Calculated properties

Ca4NiCo3 [Pmm2] by PBEsol+DMFT -> largest paramagnetic-state d-shell local moment at long times 0.742 Bohr magnetons, largest instantaneous d-shell magnetic moment 1.464 Bohr magnetons, mass enhancement m*/m 2.224
Al2Os [#62] by HSE06 -> formation energy from the elements -0.55 eV/atom
zinc-blende GaN [F-43m] by PET-OMat-S (machine-learned potential) -> average volume per atom 11.8 Å3/atom; vs lab value: GaN (P63mc): volume = 11.52 Å³/atom (diffraction)
PtPd2Yb [#123] by r2SCAN (remark: doubtful: two programs disagree under PBEsol) -> electronic DOS in a window of about ±0.4 eV centered on the Fermi energy 0.749 states/eV per atom
Ti2Zr2TeSSe6 [#6], superlattice period 1 + 1 by r2SCAN+D3(BJ) -> mean bond length at the Zr site for 6-fold coordination 2.715 Å, mean bond length at the Ti site for 6-fold coordination 2.556 Å
GeBr2 [#164] by rev-vdW-DF2 -> average volume per atom 29.4 Å3/atom; vs lab value: GeBr2 (P21/c): volume = 30.49 Å³/atom (diffraction)
IrRuGaTi [#166], superlattice period 2 + 2 by PBEsol -> average volume per atom 13.9 Å3/atom
ZnNi2Fe2Ta [#44], superlattice period 1 + 1 by PBEsol -> formation energy from the elements -0.13 eV/atom
ZnRuY2C [#123] by HISS -> theoretical energy gap 0.00 eV
PbPtPdYb [#123], superlattice period 1 + 1 by r2SCAN (remark: doubtful: two programs disagree under PBEsol) -> average volume per atom 19.6 Å3/atom
cubic ZrBaO3 by MS-PBEl -> me* 0.52 m0
SnRhS [#14] by MACE-MPA-0 (machine-learned potential) -> modulus of rigidity (Hill average) 55.19 GPa, Young's modulus (Voigt–Reuss–Hill average) 143.4 GPa, Poisson's ratio νH in the Hill approximation 0.299, longitudinal sound speed in the polycrystalline material 5.124 km s⁻¹, polycrystalline transverse sound velocity 2.742 km s⁻¹, Debye temperature from elastic constants 340.9 K
L21 SnCo2Mn by HSE06 -> magnetic moment 1.46 Bohr magnetons per atom; vs lab value: saturation moment per atom = 1.27 μB (saturation magnetisation)
ordered Fe3Si0.5Ge0.5 [#200], superlattice period 1 + 1 by HSE06 -> electronic DOS in a window of about ±0.4 eV centered on the Fermi energy 0.274 states/eV per atom, spin polarisation near the Fermi level -46.06 %, largest local magnetic moment (spin contribution) 3.030 Bohr magnetons
PdYbSb [#216] by HSE06 -> formation energy from the elements -0.93 eV/atom
YLiMg2 [#123], superlattice period 1 + 1 by HSE06 -> theoretical energy gap 0.00 eV
PtIrCaGe2 [#129] by rMS-RPBEl -> electronic DOS in a window of about ±0.4 eV centered on the Fermi energy 0.362 states/eV per atom
RuIrO4 [#4], superlattice period 2 + 2 by optB88-vdW -> electronic DOS in a window of about ±0.4 eV centered on the Fermi energy 0.559 states/eV per atom
Al2Ga6SrBa [#99], superlattice period 1 + 1 by MACE-MPA-0 (machine-learned potential) -> bulk modulus B0 46 GPa
ordered MoAs0.5P0.5 [#25], superlattice period 3 + 3 by r2SCAN -> formation energy from the elements -0.48 eV/atom
HfRbCsF4Br2 [#8], superlattice period 1 + 1 by r2SCAN -> me* 2.56 m0
NbSe2H [R3m] by HSE06+D3(BJ) -> modulus of rigidity (Hill average) 49.68 GPa, Young's modulus (Voigt–Reuss–Hill average) 120.5 GPa, C11 236.3 GPa, C12 62.94 GPa, C13 15.78 GPa, C33 76.65 GPa
InAu [#194] by AM05 -> theoretical energy gap 0.00 eV; vs lab value: InAu (phase not stated): band gap = 0 eV (a metal, no gap)
Ti2RuIr [Fm-3m] by PBEsol -> formation energy from the elements -0.78 eV/atom
SnPtSrSiGe [#99], superlattice period 2 + 2 by PBEsol -> average volume per atom 21.2 Å3/atom
Ni2CoFeZr2Hf2 [#38], superlattice period 1 + 1 by r2SCAN+rVV10 -> electronic DOS in a window of about ±0.4 eV centered on the Fermi energy 0.791 states/eV per atom
Fe2Pd4CuAg [P4/mmm], 2 + 2 superlattice by PBEsol -> electronic DOS in a window of about ±0.4 eV centered on the Fermi energy 0.715 states/eV per atom, spin polarisation near the Fermi level -48.98 %, largest local magnetic moment (spin contribution) 2.986 Bohr magnetons, MAE per atom (> 0 for easy axis) -0.009 meV/atom, magnetocrystalline anisotropy constant K (K > 0 for an easy axis) -0.100 MJ/m³, mL (most magnetic element) 0.067 Bohr magnetons
Pd2Ni2GeSi [#99], superlattice period 1 + 1 by MACE-MPA-0 (machine-learned potential) -> Debye temperature from elastic constants 310.9 K
Al4CoFe3 [#123] by PBEsol -> lattice parameter a 2.838 Å, unit-cell edge length c 11.37 Å, theoretical density 6.065 g cm⁻³, mean nearest-neighbor separation 2.458 Å, mean bond length at the Al site for 8-fold coordination 2.459 Å
Nb2CaSrO6 [#123], superlattice period 1 + 1 by r2SCAN -> electronic DOS in a window of about ±0.4 eV centered on the Fermi energy 0.253 states/eV per atom
Ag2Mg3Ba [#191] by r2SCAN -> formation energy from the elements -0.18 eV/atom
InAl2GaP2Sb2 [P1] by r2SCAN -> hole effective mass (harmonic mean over directions) 0.211 m0